## Ca₂AuCuP₂ in No. 187, -0.5% biaxial strain in the (10-10) plane
PBEsol results
density of states within about 0.2 eV of the Fermi energy: 0.223 states/eV per atom
elastic strain energy: 0.398 meV/atom
average in-plane stress (σxx + σyy)/2 (tensile > 0): -0.716 GPa

## Sn3SiGe4 in Amm2, +1% biaxial strain in the (100) plane
r²SCAN-L results
density of states within about 0.2 eV of the Fermi energy: 0.063 states/eV per atom

## ZrTaVSi₆ in No. 3
SCAN results
density of states within about 0.2 eV of the Fermi energy: 0.250 states/eV per atom

## NbCoMo4 in Cmm2, on the lattice of NbWMo4
optB88-vdW results
density of states within about 0.2 eV of the Fermi energy: 1.019 states/eV per atom
spin polarization near the Fermi level: -24.41 %
largest single-site spin moment (m_max): 1.165 μB

## TiPdSn in No. 194
optB88-vdW results
density of states within about 0.2 eV of the Fermi energy: 0.913 states/eV per atom

## Ti3VAl2N2 in P3m1
PBEsol results
density of states within about 0.2 eV of the Fermi energy: 0.540 states/eV per atom
shear modulus (VRH average): 129.2 GPa
Hill Young's modulus EH: 309.6 GPa
elastic stiffness constant C11: 335.3 GPa
elastic stiffness constant C12: 76.47 GPa
elastic stiffness constant C13: 98.88 GPa

## InB₃N₃As in No. 160
LDA results
density of states within about 0.2 eV of the Fermi energy: 0.097 states/eV per atom

## SrZnSi in I41md
LDA results
density of states within about 0.2 eV of the Fermi energy: 0.542 states/eV per atom

## LaNi₄Zn in No. 65, on the lattice of LaPd4Zn
PBEsol results
density of states within about 0.2 eV of the Fermi energy: 0.849 states/eV per atom

## Zr₅Nb in No. 12
PBEsol results
density of states within about 0.2 eV of the Fermi energy: 1.515 states/eV per atom

## W₅Fe in No. 123
PBEsol results
density of states within about 0.2 eV of the Fermi energy: 0.599 states/eV per atom
spin polarization near the Fermi level: 7.86 %
shear modulus (VRH average): 129.3 GPa
Hill Young's modulus EH: 339.3 GPa
elastic stiffness constant C11: 485.1 GPa
elastic stiffness constant C12: 212.5 GPa

## Ta₂NbNi in No. 123
r²SCAN+rVV10 results
density of states within about 0.2 eV of the Fermi energy: 0.952 states/eV per atom
average Fermi velocity: 3.809 10⁵ m/s

## dihafnium selenide (Hf₂Se) in No. 194
HSE06 results
density of states within about 0.2 eV of the Fermi energy: 0.315 states/eV per atom

## Mg2Co3Ga in R-3m, +1% biaxial strain in the (0001) plane
LDA (VWN) results
density of states within about 0.2 eV of the Fermi energy: 1.052 states/eV per atom
spin polarization near the Fermi level: -57.92 %
largest single-site spin moment (m_max): 1.207 μB

## NbIr₄ in No. 87
LDA (VWN) results
density of states within about 0.2 eV of the Fermi energy: 0.827 states/eV per atom

## Ti₄AsSiN₂ in No. 187, on the lattice of Ti4AuSiN2
HSE12s+SOC results
density of states within about 0.2 eV of the Fermi energy: 0.439 states/eV per atom

## La₃ZnN₃ in No. 123
BEEF-vdW results
density of states within about 0.2 eV of the Fermi energy: 0.419 states/eV per atom

## YSc2GaN in P4/mmm
HSE06 results
density of states within about 0.2 eV of the Fermi energy: 0.378 states/eV per atom

## L21 YCu₂In
r2SCAN results
density of states within about 0.2 eV of the Fermi energy: 0.325 states/eV per atom
average Fermi velocity: 7.146 10⁵ m/s
Drude plasma energy ħω_p averaged over directions: 5.022 eV
orientationally averaged ρλ figure of merit: 14.47 10⁻¹⁶ Ω m²

## lanthanum trialuminide (LaAl₃) in No. 59
r2SCAN results
density of states within about 0.2 eV of the Fermi energy: 0.325 states/eV per atom

## ZnAl₅ in No. 2
HSE06 results
remark: doubtful: the cells may differ in a second way, such as a distortion that only some of them made, so their differences needn't come from the stated change
density of states within about 0.2 eV of the Fermi energy: 0.321 states/eV per atom

## MoRu₂ in No. 139
HSE06 results
density of states within about 0.2 eV of the Fermi energy: 1.052 states/eV per atom
average Fermi velocity: 4.894 10⁵ m/s

## Rb₂PdF₅ in No. 123, at 7.5 GPa
HSE12s results
density of states within about 0.2 eV of the Fermi energy: 0.052 states/eV per atom

## CuAgZnIn in No. 216
r2SCAN results
density of states within about 0.2 eV of the Fermi energy: 0.175 states/eV per atom

## Cu₃Sn in No. 194, +0.75% shear strain between [1-100] and [11-20]
AM05 results
remark: doubtful
density of states within about 0.2 eV of the Fermi energy: 0.287 states/eV per atom

## L10 CoPt, +2% uniaxial strain along [001], other dimensions held
LDA+SOC results
density of states within about 0.2 eV of the Fermi energy: 1.252 states/eV per atom
largest single-site spin moment (m_max): 1.762 μB
largest orbital moment magnitude on any atom: 0.094 μB
experiment: CoPt (P4/mmm): ordered moment 1.7 μB (for Co, on a powder)

## Ti₂Pt₂Ni₂InAl in No. 115, +1% uniaxial strain along [001], other dimensions held
rev-vdW-DF2 results
density of states within about 0.2 eV of the Fermi energy: 0.823 states/eV per atom

## YTiPt in P4/nmm, on the lattice of YScPt
PBEsol results
density of states within about 0.2 eV of the Fermi energy: 1.089 states/eV per atom
Drude plasma energy ħω_p averaged over directions: 3.048 eV
ab-plane unscreened plasma frequency: 3.331 eV
ħω_p,c: 2.384 eV
orientationally averaged ρλ figure of merit: 14.49 10⁻¹⁶ Ω m²
resistivity–mean free path product in the basal plane: 12.85 10⁻¹⁶ Ω m²

## Mg₂IrPtCu₄ in No. 139
MS2 results
density of states within about 0.2 eV of the Fermi energy: 0.334 states/eV per atom

## Ti₄CN₂ in No. 139, on the lattice of Hf4CN2
r2SCAN results
density of states within about 0.2 eV of the Fermi energy: 0.732 states/eV per atom

## RuPd₂NiGe₂ in No. 115, +1% uniaxial strain along [001]
SOGGA results
density of states within about 0.2 eV of the Fermi energy: 0.785 states/eV per atom
elastic strain energy: 0.754 meV/atom
longitudinal stress in uniaxial tension (+) or compression (−): 1.711 GPa

## LaCuSi in I-4m2
vdW-DF2 results
density of states within about 0.2 eV of the Fermi energy: 0.740 states/eV per atom